PtCo2Al in I-4m2 by AM05 → N(E) within ~0.2 eV of EF 1.054 states/eV per atom, average band velocity magnitude at EF 2.238 10⁵ m/s, degree of spin polarisation around EF -63.09 %, largest local magnetic moment (spin contribution) 1.482 μ_B
NaCl-type hafnium carbide, biaxial ε∥ = +3%, (111) plane by GGA-PBEsol (remark: without LO-TO splitting) → highest phonon wavenumber at q = 0 (without LO–TO splitting) 419 1/cm
F in I4/m by rVV10 → min. optical phonon freq. at Γ (imag. as negative) -65.95 1/cm
B2 LuZn in Pm-3m by WC → volume 19.7 Å^3/atom [experiment: volume = 21.27 Å³/atom (diffraction)]
Hf3GeO8 in C2/m by DFT-LDA (remark: doubtful: it includes the strain energy of another functional's geometry) → formation energy from the elements -3.42 eV atom⁻¹
Cu3ZnGa2 in P4/mmm by PET-OMat-S (machine-learned potential) → formation energy from the elements -0.04 eV atom⁻¹
ScTiAu4Al2 in P4/mmm by WC → calculated band gap Eg 0.00 eV
YZnNiGe2 in I-4m2 by r²SCAN → room-temperature resistivity 17.6 uOhm cm
Mo4C3 in Cmmm by PET-MAD-S 1.6 (machine-learned potential) → G_Hill 150.2 GPa, Young's modulus (Voigt–Reuss–Hill average) 386.9 GPa, νH 0.288, polycrystalline longitudinal elastic wave velocity vl 7.494 km/s, polycrystalline shear wave velocity 4.090 km/s, θD from elastic constants 609.0 K
Ba2AgAs in R3m by r²SCAN → calculated smallest direct gap 1.067 eV
Ca2Si3 in C2/m by r²SCAN → mean distance between the Si site and its first-shell neighbors 2.340 Å
Ga2AlN3 in Cmc21 by BEEF-vdW → calculated smallest direct gap 2.574 eV [experiment: Ga2AlN3 (alloy, P63mc): band gap = 4.09 eV (film, photoluminescence peak)]
NiGe2 in I4/mcm by r2SCAN+rVV10 → N(E) within ~0.2 eV of EF 0.431 states/eV per atom
InAl4N4As in R3m by HSE (remark: doubtful) → N(E) within ~0.2 eV of EF 0.053 states/eV per atom
In2Ga4As3Sb3 in P3m1 by PET-OMat-S (machine-learned potential) → volume 28.8 Å^3/atom
Lu2InSn3O6 in C2/m by MACE-MPA-0 (machine-learned potential) → bulk elastic modulus 97 GPa